Computed values

Fe2Zr2Ta3 (space group C2/m) (+1.2% biaxial strain parallel to (001)) was studied in PBEsol, where its average DOS within approximately ±0.2 eV of the Fermi level equals 0.969 states/eV per atom, its E_strain equals 2.515 meV atom⁻¹ and its average in-plane normal stress (+ tensile, − compressive) equals 1.730 GPa.
Al5PSb4 (space group R3m) was studied in HSE12, where its computed lowest direct bandgap equals 1.168 eV.
Within PBEsol, ZnAlMn2 (space group P4/mmm) is found to have an average DOS within approximately ±0.2 eV of the Fermi level of 0.583 states/eV per atom, an average Fermi velocity of 3.526 10⁵ m/s, a spin polarization near EF of -32.77 %, a GH of 79.49 GPa, a Young's modulus E in the Hill approximation of 199.6 GPa and a C11 of 210.9 GPa.
Within PBEsol, vacancy-ordered double perovskite PtCs2Cl6 (space group Fm-3m) (+1.6% axial strain in the [110] direction) is found to have an average volume per atom of 29.7 Å³ per atom. In the lab, unstrained PtCs2Cl6 (Fm-3m) shows a volume of 29.35 Å³/atom (diffraction).
Within PBEsol, Bi3SbSe3 (space group P2_1/m) is found to have an average volume per atom of 31.3 Å³ per atom.
Ga6Np (space group P4/mmm) was studied in r2SCAN, where its average DOS within approximately ±0.4 eV of the Fermi level equals 0.632 states/eV per atom and its maximum spin magnetic moment on a single atom equals 4.667 μ_B.
Within LDA, Ga5InP6 (space group Pmm2) (under +2.25% shear between [100] and [010]) is found to have a computed lowest direct bandgap of 1.293 eV.
Within DD-RSH-CAM, Sc4TeSe5 (space group C2) is found to have a computed energy gap of 1.84 eV.
Ni7Ge (space group Fm-3m) was studied in WC, where its net magnetization equals 0.32 Bohr magnetons per atom.
Within RPA@r²SCAN, HfTeSe4 (space group P2/m) is found to have a ΔEf of -0.71 eV/atom.
Within HSE06, NbNaSe2 (space group P-6m2) is found to have a ΔEf of -1.16 eV/atom.
Ca2SSe (space group I-42d) was studied in r2SCAN, where its C33 equals 41.06 GPa, its C44 equals 12.20 GPa, its νH equals 0.418, its longitudinal wave velocity of the polycrystalline aggregate equals 4.447 km/s, its vt (polycrystal) equals 1.672 km/s and its ΘD (elastic) equals 175.7 K.
Within PBEsol, ZnCd2Mg3Te6 (space group P3m1) is found to have a C13 of 26.81 GPa, a C33 of 68.62 GPa, a C44 of 10.82 GPa, a νH of 0.351, a longitudinal wave velocity of the polycrystalline aggregate of 3.457 km/s and a vt (polycrystal) of 1.656 km/s.
AlGa6N6Sb (space group R3m) was studied in PBEsol, where its computed energy gap equals 0.00 eV.
Ir2VAl (space group Fm-3m) (on the lattice of Mn2VAl) was studied in PBEsol, where its net magnetization equals 0.43 Bohr magnetons per atom.
Within HSE06, RbPH (space group P1) (on the lattice of CsPH) is found to have a computed lowest direct bandgap of 2.645 eV, a GH of 3.98 GPa, a Young's modulus E in the Hill approximation of 9.48 GPa, a νH of 0.191, a longitudinal wave velocity of the polycrystalline aggregate of 2.304 km/s and a vt (polycrystal) of 1.424 km/s.